Relaxed structures from a DFT study of interstitial Ta in GaN (P63mc)

They can include metastable forms, forms that only their symmetry keeps from distorting, and reference structures, such as a clean host or a free molecule. Many lattices were held, and may come from another functional.

A supercell with the defect (36 Ga, 36 N and 1 Ta atoms, charge +3), relaxed in r2SCAN:
73
Lattice="9.567 0 0 4.7835 8.2853 0 0 0 10.3854" pbc="T T T"
Ga 3.215 1.835 0.001
Ga 4.817 4.622 0.042
Ga 7.924 4.626 0.01
Ga 11.17 4.627 0.001
Ga 6.374 7.31 0.01
Ga 9.536 1.823 0.051
N 3.22 1.846 1.941
N 6.384 1.852 1.949
N 7.934 4.626 1.936
N 11.181 4.627 1.941
N 6.379 7.32 1.936
N 9.562 7.362 1.942
N 12.768 7.364 1.949
N 4.802 4.614 1.968
N 9.572 1.843 2.069
Ga 1.659 0.863 2.442
Ga 9.549 3.765 2.442
Ga 3.21 3.694 2.537
Ga 4.811 0.909 2.556
Ga 7.923 0.892 2.57
Ga 6.376 3.681 2.603
Ga 4.781 6.443 2.603
Ga 7.979 6.447 2.591
Ga 11.165 6.473 2.556
N 1.691 0.823 4.411
N 9.53 3.814 4.411
N 4.843 0.898 4.518
N 3.224 3.703 4.5
N 7.983 6.45 4.546
N 11.171 6.505 4.518
N 7.942 0.902 4.588
N 6.385 3.675 4.558
N 4.781 6.454 4.557
Ta 9.675 1.903 4.84
Ga 3.297 1.816 5.026
Ga 11.193 4.706 5.026
Ga 6.368 1.853 5.22
Ga 4.801 4.613 5.17
Ga 7.928 4.643 5.183
Ga 6.39 7.306 5.183
Ga 12.76 7.349 5.22
Ga 9.568 7.365 5.187
Ga 1.621 2.775 6.519
N 9.51 1.807 7.128
N 4.82 4.624 7.125
N 7.946 4.615 7.132
N 6.376 7.335 7.132
N 9.561 7.361 7.135
N 6.359 1.841 7.159
N 3.171 1.851 7.194
N 11.16 4.582 7.194
N 12.746 7.348 7.159
Ga 4.806 0.895 7.812
Ga 7.921 0.89 7.818
Ga 6.373 3.677 7.796
Ga 4.777 6.443 7.796
Ga 7.978 6.447 7.788
Ga 11.15 6.476 7.812
Ga 1.565 0.744 7.948
Ga 9.401 3.744 7.947
Ga 3.364 3.785 7.955
N 4.784 0.914 9.742
N 6.37 3.68 9.736
N 4.777 6.438 9.736
N 7.973 6.444 9.724
N 11.157 6.447 9.742
N 1.579 0.908 9.831
N 7.968 0.918 9.766
N 3.208 3.693 9.819
N 9.549 3.674 9.831
Ga 6.372 1.846 10.384
Ga 9.559 7.359 10.382
Ga 12.758 7.357 10.384

A supercell with the defect (96 Ga, 96 N and 1 Ta atoms, charge +3), relaxed in r2SCAN:
193
Lattice="12.756 0 0 6.378 11.047 0 0 0 15.5782" pbc="T T T"
Ga 12.75 1.838 0.003
N 3.224 1.845 1.927
N 6.393 1.846 1.94
N 4.8 4.612 1.933
N 11.119 4.63 1.913
N 14.371 4.631 1.927
N 9.56 7.36 1.944
N 12.748 7.371 1.939
N 15.957 7.375 1.939
N 7.975 10.075 1.913
N 11.163 10.116 1.939
N 9.559 1.847 1.953
N 7.97 4.604 1.951
N 6.378 7.361 1.951
N 14.352 10.127 1.952
N 17.54 10.116 1.954
N 12.761 1.843 2.082
Ga 1.666 0.854 2.426
Ga 12.735 3.776 2.427
Ga 4.824 0.903 2.54
Ga 3.215 3.697 2.519
Ga 14.356 6.488 2.54
Ga 7.967 0.917 2.586
Ga 11.1 0.885 2.559
Ga 6.382 3.683 2.578
Ga 9.552 3.687 2.58
Ga 4.786 6.447 2.578
Ga 7.97 6.442 2.582
Ga 11.152 6.462 2.572
Ga 6.375 9.191 2.58
Ga 9.579 9.188 2.571
Ga 12.759 9.208 2.581
Ga 15.939 9.203 2.586
N 1.697 0.813 4.41
N 12.714 3.824 4.41
N 4.852 0.889 4.511
N 7.976 0.917 4.545
N 3.226 3.704 4.493
N 6.384 3.678 4.542
N 9.564 3.677 4.545
N 7.972 6.444 4.544
N 4.783 6.451 4.542
N 11.157 6.465 4.535
N 14.357 6.519 4.511
N 6.372 9.206 4.545
N 9.584 9.191 4.535
N 12.761 9.209 4.542
N 15.944 9.211 4.545
N 11.12 0.897 4.588
Ta 12.859 1.899 4.804
Ga 3.307 1.813 5.022
Ga 14.385 4.72 5.022
Ga 6.406 1.846 5.187
Ga 9.525 1.85 5.215
Ga 4.815 4.621 5.169
Ga 7.966 4.608 5.181
Ga 11.096 4.661 5.177
Ga 6.379 7.356 5.181
Ga 9.56 7.36 5.182
Ga 12.743 7.385 5.182
Ga 15.963 7.386 5.187
Ga 7.99 10.039 5.177
Ga 11.173 10.105 5.182
Ga 14.35 10.126 5.188
Ga 17.526 10.086 5.215
Ga 1.6 2.766 6.511
N 6.36 1.842 7.143
N 12.693 1.804 7.116
N 4.822 4.625 7.134
N 7.967 4.605 7.136
N 11.11 4.624 7.13
N 15.937 7.349 7.143
N 6.377 7.358 7.136
N 9.558 7.359 7.138
N 12.748 7.353 7.139
N 7.966 10.07 7.129
N 11.147 10.126 7.139
N 14.342 10.121 7.143
N 3.167 1.849 7.177
N 9.543 1.84 7.158
N 14.346 4.58 7.178
N 17.528 10.106 7.158
Ga 4.815 0.892 7.813
Ga 7.953 0.908 7.8
Ga 11.095 0.882 7.813
Ga 6.403 3.679 7.797
Ga 9.524 3.678 7.804
Ga 7.966 6.44 7.791
Ga 4.794 6.467 7.797
Ga 11.141 6.468 7.8
Ga 14.342 6.486 7.813
Ga 6.353 9.17 7.804
Ga 9.578 9.176 7.8
Ga 12.753 9.204 7.788
Ga 15.924 9.195 7.8
Ga 1.565 0.721 7.936
Ga 12.569 3.756 7.937
Ga 3.36 3.781 7.957
N 4.772 0.919 9.748
N 7.962 0.917 9.746
N 6.372 3.68 9.744
N 4.779 6.441 9.744
N 7.967 6.441 9.738
N 11.156 6.438 9.745
N 14.344 6.435 9.748
N 6.372 9.204 9.75
N 9.559 9.205 9.746
N 12.749 9.202 9.735
N 15.936 9.199 9.746
N 1.578 0.903 9.81
N 11.149 0.913 9.755
N 3.196 3.687 9.826
N 9.562 3.679 9.75
N 12.733 3.677 9.81
Ga 3.194 1.825 10.428
Ga 6.377 1.841 10.396
Ga 9.551 1.836 10.401
Ga 12.723 1.822 10.435
Ga 4.816 4.622 10.437
Ga 7.966 4.604 10.392
Ga 11.122 4.617 10.439
Ga 14.339 4.616 10.429
Ga 6.376 7.359 10.392
Ga 9.557 7.359 10.389
Ga 12.746 7.368 10.392
Ga 15.944 7.364 10.396
Ga 7.965 10.085 10.439
Ga 11.159 10.117 10.392
Ga 14.342 10.122 10.389
Ga 17.527 10.116 10.401
N 6.374 1.84 12.341
N 9.564 1.836 12.349
N 7.967 4.602 12.338
N 6.374 7.361 12.338
N 9.56 7.36 12.334
N 12.751 7.364 12.336
N 15.942 7.362 12.341
N 11.158 10.123 12.336
N 14.346 10.123 12.336
N 17.534 10.126 12.349
N 3.181 1.834 12.364
N 12.748 1.837 12.372
N 4.787 4.605 12.364
N 11.153 4.601 12.371
N 14.34 4.6 12.364
N 7.967 10.12 12.371
Ga 1.587 0.914 13.004
Ga 4.789 0.911 12.981
Ga 7.967 0.914 12.979
Ga 11.15 0.914 13
Ga 3.191 3.684 12.983
Ga 6.383 3.678 12.987
Ga 9.55 3.676 12.985
Ga 12.747 3.679 13.004
Ga 7.968 6.441 12.981
Ga 4.782 6.45 12.987
Ga 11.155 6.454 12.979
Ga 14.346 6.454 12.981
Ga 6.364 9.194 12.985
Ga 9.572 9.196 12.979
Ga 12.755 9.205 12.977
Ga 15.936 9.205 12.979
N 4.794 0.915 14.931
N 7.976 0.917 14.932
N 3.197 3.687 14.933
N 6.383 3.681 14.934
N 9.555 3.678 14.933
N 4.784 6.449 14.934
N 7.971 6.443 14.933
N 11.16 6.455 14.926
N 14.351 6.457 14.931
N 6.369 9.198 14.933
N 9.575 9.199 14.926
N 12.76 9.208 14.929
N 15.943 9.211 14.932
N 1.591 0.919 14.973
N 11.164 0.922 14.966
N 12.753 3.68 14.973
Ga 3.213 1.846 15.539
Ga 11.133 4.621 15.538
Ga 14.367 4.622 15.539
Ga 7.973 10.093 15.537
Ga 6.388 1.842 15.561
Ga 9.555 1.844 15.568
Ga 4.798 4.611 15.555
Ga 7.968 4.606 15.572
Ga 6.379 7.359 15.572
Ga 9.563 7.362 15.565
Ga 12.752 7.373 15.559
Ga 15.951 7.373 15.561
Ga 11.166 10.119 15.559
Ga 14.35 10.126 15.569
Ga 17.536 10.115 15.568

A supercell with the defect (36 Ga, 36 N and 1 Ta atoms, charge +3), relaxed in HSE06 with r2SCAN's correction to the forces for the k-mesh:
73
Lattice="9.5511 0 0 4.7755 8.2715 0 0 0 10.3603" pbc="T T T"
Ga 9.515 1.818 0.045
Ga 4.8 4.61 0.033
Ga 7.903 4.617 0.004
Ga 6.358 7.293 0.004
N 3.206 1.836 1.93
N 6.364 1.842 1.934
N 7.91 4.612 1.925
N 11.153 4.614 1.93
N 6.358 7.3 1.925
N 9.536 7.343 1.928
N 12.737 7.346 1.934
N 4.782 4.598 1.957
N 9.548 1.835 2.077
Ga 1.652 0.852 2.428
Ga 9.523 3.761 2.428
Ga 4.796 0.901 2.539
Ga 3.193 3.681 2.526
Ga 11.138 6.459 2.539
Ga 7.896 0.881 2.558
Ga 6.355 3.668 2.588
Ga 4.762 6.425 2.588
Ga 7.955 6.431 2.578
N 1.694 0.819 4.397
N 9.514 3.816 4.397
N 4.836 0.895 4.498
N 3.208 3.691 4.49
N 6.369 3.668 4.54
N 4.769 6.44 4.54
N 7.965 6.438 4.53
N 11.152 6.498 4.498
N 7.928 0.901 4.57
Ta 9.659 1.901 4.787
Ga 3.295 1.807 5
Ga 11.17 4.707 5.001
Ga 6.358 1.848 5.199
Ga 4.786 4.602 5.15
Ga 7.91 4.634 5.165
Ga 6.375 7.292 5.165
Ga 12.738 7.34 5.199
Ga 9.549 7.352 5.163
Ga 1.595 2.758 6.492
N 6.337 1.83 7.135
N 9.486 1.799 7.106
N 4.797 4.607 7.103
N 7.92 4.6 7.111
N 6.353 7.314 7.111
N 9.534 7.341 7.109
N 12.714 7.327 7.135
N 3.144 1.843 7.159
N 11.128 4.556 7.158
Ga 4.784 0.887 7.78
Ga 7.899 0.883 7.787
Ga 6.349 3.664 7.769
Ga 4.757 6.423 7.77
Ga 7.953 6.428 7.761
Ga 11.12 6.455 7.78
Ga 1.548 0.731 7.923
Ga 9.367 3.729 7.923
Ga 3.342 3.768 7.92
N 4.769 0.911 9.706
N 7.951 0.915 9.736
N 6.353 3.672 9.706
N 4.764 6.424 9.706
N 7.954 6.43 9.694
N 11.133 6.432 9.707
N 1.571 0.904 9.802
N 3.195 3.683 9.781
N 9.527 3.666 9.802
Ga 6.356 1.841 10.348
Ga 9.537 7.345 10.345
Ga 12.731 7.342 10.348
Ga 3.204 1.831 10.352
Ga 11.146 4.617 10.353

A supercell with the defect (36 Ga, 36 N and 1 Ta atoms, charge +3), relaxed in PBEsol with r2SCAN's correction to the forces for the k-mesh:
73
Lattice="9.5416 0 0 4.7708 8.2633 0 0 0 10.3637" pbc="T T T"
Ga 9.505 1.815 0.046
Ga 4.797 4.607 0.034
Ga 7.897 4.611 0.003
Ga 6.352 7.288 0.003
N 3.202 1.834 1.928
N 6.356 1.841 1.936
N 7.902 4.607 1.924
N 11.141 4.608 1.928
N 6.351 7.292 1.924
N 9.525 7.335 1.93
N 12.724 7.337 1.936
N 4.778 4.594 1.957
N 9.537 1.832 2.073
Ga 1.649 0.852 2.432
Ga 9.514 3.754 2.433
Ga 4.789 0.899 2.541
Ga 3.19 3.677 2.526
Ga 11.125 6.451 2.541
Ga 7.887 0.88 2.561
Ga 6.348 3.664 2.591
Ga 4.758 6.419 2.591
Ga 7.947 6.424 2.581
N 1.693 0.818 4.399
N 9.505 3.812 4.399
N 4.834 0.892 4.497
N 3.211 3.692 4.484
N 6.365 3.664 4.541
N 4.765 6.436 4.541
N 7.958 6.432 4.53
N 11.139 6.495 4.497
N 7.913 0.896 4.572
Ta 9.637 1.891 4.794
Ga 3.294 1.808 5.008
Ga 11.162 4.704 5.007
Ga 6.348 1.848 5.205
Ga 4.784 4.6 5.153
Ga 7.904 4.629 5.169
Ga 6.369 7.287 5.168
Ga 9.538 7.345 5.168
Ga 12.725 7.329 5.205
Ga 1.607 2.765 6.477
N 6.329 1.828 7.137
N 9.463 1.788 7.081
N 4.796 4.604 7.102
N 7.911 4.595 7.111
N 6.347 7.305 7.11
N 9.524 7.334 7.111
N 12.7 7.318 7.137
N 3.153 1.836 7.166
N 11.117 4.565 7.167
Ga 4.781 0.884 7.789
Ga 7.888 0.879 7.793
Ga 6.344 3.659 7.774
Ga 4.752 6.417 7.774
Ga 7.945 6.422 7.766
Ga 11.107 6.451 7.789
Ga 1.545 0.738 7.917
Ga 9.364 3.721 7.917
Ga 3.34 3.765 7.925
N 4.766 0.908 9.714
N 7.942 0.913 9.739
N 6.347 3.667 9.708
N 4.759 6.418 9.708
N 7.947 6.424 9.696
N 11.122 6.428 9.715
N 1.568 0.905 9.8
N 3.193 3.68 9.788
N 9.518 3.66 9.801
Ga 3.2 1.828 10.354
Ga 6.35 1.839 10.355
Ga 11.134 4.612 10.355
Ga 9.527 7.337 10.353
Ga 12.718 7.335 10.355
